Calculated properties

compound & symmetry & system & method & remark & result & experimental value \\
\hline
Li2BiNbO6 & Amm2 & - & PET-OMat-S (machine-learned potential) & - & V/N 15.5 A^3/atom & - \\
K5Cd2As3 & I4/mmm & - & PBEsol & - & heat of formation -0.23 eV atom⁻¹ & - \\
face-centered cubic Pt & - & - & rSCAN & - & elastic stiffness c44 58.37 GPa & C44 76.5 GPa (single crystal, 300 K) \\
NiB & Cmcm, No. 63 & - & r2SCAN+rVV10 & - & frequency of the lowest Γ-point optical mode (negative values denote imaginary frequencies) 207.6 cm^-1 & - \\
ordered Mg0.75Zn0.25Se & P3m1, No. 156 & - & PET-OMAD-S (machine-learned potential) & - & elastic stiffness c44 12.40 GPa; polycrystalline Poisson's ratio ν (Hill average) 0.366; longitudinal acoustic velocity (polycrystalline average) 4.276 km s⁻¹; polycrystalline shear wave velocity 1.968 km s⁻¹; Debye characteristic temperature from elastic data 225.2 K & - \\
WVSSe3 & P3m1, No. 156 & on the lattice of WMoSSe3 & LDA (VWN) & - & magnetic moment per atom 0.11 μ_B/atom & - \\
TiSiC2 & R3m & - & PBE & - & conduction-band effective mass 0.82 mₑ & - \\
Ge2SbGaTe5 & P3m1 & +2.4% uniaxial strain along [0001], other dimensions held & rev-vdW-DF2 & - & density of states within about 0.2 eV of the Fermi energy 0.330 states/eV per atom; total energy per atom referenced to zero strain 2.146 meV atom⁻¹; σ_uniaxial (tensile > 0) 0.979 GPa & - \\
ordered RuGe0.5Si0.5 & P4/mmm, No. 123 & at 8 GPa & r2SCAN & - & density of states within about 0.2 eV of the Fermi energy 0.142 states/eV per atom & - \\
ordered AlP0.5As0.5 & R3m, No. 160 & +2.4% biaxial strain in the (0001) plane, other dimensions held & PBEsol & - & total energy per atom referenced to zero strain 14.21 meV atom⁻¹; direction-averaged in-plane stress σip (positive for tension) 4.224 GPa & - \\
ZrNb2N3 & Immm, No. 71 & - & r2SCAN & - & cell parameter a 3.152 Å; b lattice parameter 4.440 Å; lattice parameter c 9.626 Å; calculated density 7.866 g/cm³; mean distance to the closest neighbouring atom 2.205 Å; d_min(Zr–first shell) 2.208 Å & - \\
ordered Sn0.5Si0.5O2 & Cmmm, No. 65 & +1% biaxial strain in the (010) plane & rigid-ion Morse (force field) & - & total energy per atom referenced to zero strain 4.224 meV atom⁻¹; direction-averaged in-plane stress σip (positive for tension) 6.570 GPa & - \\
fluorite-type CoSi2 & Fm-3m, No. 225 & +1.5% biaxial strain in the (001) plane, other dimensions held & PBEsol & without LO-TO splitting & highest phonon wavenumber at q = 0 (without LO–TO splitting) 332 cm^-1 & - \\
Ni3Cu3Sn2 & Pmm2 & +3.6% uniaxial strain along [001], other dimensions held & SevenNet-0 (machine-learned potential) & - & total energy per atom referenced to zero strain 8.519 meV atom⁻¹; σ_uniaxial (tensile > 0) 5.249 GPa & - \\
HfAgGa2 & P4/mmm, No. 123 & +1.5% biaxial strain in the (001) plane & r2SCAN & - & density of states within about 0.2 eV of the Fermi energy 0.303 states/eV per atom; ⟨vF⟩ 7.576 10⁵ m/s; total energy per atom referenced to zero strain 4.544 meV atom⁻¹; direction-averaged in-plane stress σip (positive for tension) 2.744 GPa & - \\
Pb3S2Se & I4/mmm, No. 139 & - & PBEsol & - & frequency of the lowest Γ-point optical mode (negative values denote imaginary frequencies) 29.13 cm^-1 & - \\
PtPd5Si3 & Amm2, No. 38 & +2.25% uniaxial strain along [001], other dimensions held & SevenNet-0 (machine-learned potential) & - & total energy per atom referenced to zero strain 4.698 meV atom⁻¹; σ_uniaxial (tensile > 0) 4.412 GPa & - \\
CsTlNb2O7 & P4/mmm & on the lattice of CsBiNb2O7 & PBEsol & doubtful & density of states within about 0.4 eV of the Fermi energy 0.298 states/eV per atom & - \\
SrTaP2Br & Ima2 & - & PET-OMAD-S (machine-learned potential) & - & frequency of the lowest Γ-point optical mode (negative values denote imaginary frequencies) -46.59 cm^-1 & - \\
Mo3W5N8 & P-3m1 & - & LDA & doubtful: it includes the strain energy of another functional's geometry & E − E(Cm ordering) 6.565 meV atom⁻¹ & - \\
BiSbSe2Te & R3m, No. 160 & -2% uniaxial strain along [1-100] & HSE06@PBE & doubtful: the gap is so narrow that the bands may be crossed or inverted & calculated bandgap energy 0.07 eV & unstrained BiSbSe2Te (tetradymite solid solution, R-3m): band gap 0.3 eV (77 K, scanning tunneling spectroscopy) \\
CuNiF4 & Cmmm & +3% uniaxial strain along [100], other dimensions held & PBE & doubtful & density of states within about 0.2 eV of the Fermi energy 0.646 states/eV per atom; spin polarisation near the Fermi level 89.99 %; largest local spin magnetic moment μ_spin 1.576 μ_B; total energy per atom referenced to zero strain 6.147 meV atom⁻¹; σ_uniaxial (tensile > 0) 5.335 GPa & - \\
InS & P-6m2, No. 187 & - & LDA & - & calculated bandgap energy 0.49 eV & InS (orthorhombic, Pnnm): band gap 2.07 eV (4.2 K) \\
Ge2C3 & R3m, No. 160 & at 6 GPa & rVV10 & - & density of states within about 0.2 eV of the Fermi energy 0.157 states/eV per atom & - \\